With PET-OMat-S (machine-learned potential), we obtain for W<sub>2</sub>B (I4/mcm) (-3% isotropic strain within the (001) plane) a volume of 12.1 Å3/atom. In the lab, unstrained W2B (I4/mcm) shows a volume of 12.26 Å³/atom (diffraction).
Calculations on a sheet of Bi2Te2Se with r²SCAN+D3(BJ) yield an electron band mass of 0.11 mₑ.
With RPBE, we obtain for Ag<sub>3</sub>HBr<sub>2</sub> (P-3m1) a ΔE<sub>f</sub> of -0.08 eV/atom.
With r²SCAN+rVV10, we obtain for Tl4Ga4SSe7 (Pm) (+3% biaxial strain in the (001) plane) a total energy per atom referenced to zero strain of 11.89 meV per atom and an average in-plane stress (σ<sub>xx</sub> + σ<sub>yy</sub>)/2 (tensile > 0) of 2.189 GPa.
With GGA-PBE, we obtain for a 2D form of Hf<sub>3</sub>Se<sub>5</sub>S (+0.8% equibiaxial in-plane strain) an electron affinity of 4.93 eV.
Calculations on tetragonal GeO<sub>2</sub> (+1.5% uniaxial deformation along [001]) with DFT-LDA yield a calculated band-gap energy of 1.37 eV. When unstrained GeO2 (rutile, P42/mnm) is measured, the band gap is 4.6 eV.
With GFN1-xTB (tight binding), we obtain for rock-salt PbTe (+2.4% uniaxial deformation along [001]) a total energy per atom referenced to zero strain of 16.03 meV per atom and a σ (uniaxial, tension positive) of 6.790 GPa.
With SevenNet-0 (machine-learned potential), we obtain for AgInGe<sub>2</sub>O<sub>6</sub> (R-3) a ΔE<sub>f</sub> of -1.34 eV/atom.
With GFN1-xTB (tight binding), we obtain for Si<sub>4</sub>CGe<sub>3</sub> (Amm2) (+1.5% uniaxial deformation along [100]) a DOS near E<sub>F</sub> (about ±0.2 eV) of 0.152 states/eV per atom, a total energy per atom referenced to zero strain of 1.192 meV per atom and a σ (uniaxial, tension positive) of 1.318 GPa.
Calculations on GaAl<sub>7</sub>N<sub>8</sub> (P3m1) (external pressure of 4.5 GPa) with GLLB-SC yield a hole effective mass m<sub>h</sub>* harmonically averaged over directions of 0.867 mₑ.
With MACE-MPA-0 (machine-learned potential), we obtain for Ta<sub>3</sub>Nb<sub>3</sub>CN<sub>2</sub> (P3m1) a bulk modulus of 270 GPa.
Calculations on Li<sub>2</sub>IrOsO<sub>6</sub> (R-3) (-1% isotropic strain within the (0001) plane) with SevenNet-0 (machine-learned potential) yield a volume of 10.0 Å3/atom.
With PBE+rVV10L, we obtain for Al4Se3S (P3m1) a hole effective mass m<sub>h</sub>* harmonically averaged over directions of 0.451 mₑ.
With r²SCAN, we obtain for In3P2As (I-4m2) a ΔE<sub>f</sub> of -0.38 eV/atom.
Calculations on MgInGe (F-43m) with PET-OMAD-S (machine-learned potential) yield a lowest optical phonon frequency at Γ (imaginary shown as negative) of 118.0 cm^-1.
With DFT-LDA, we obtain for a 2D form of WSSe (remark: without LO-TO splitting) a highest Γ-point phonon frequency of 421 cm^-1.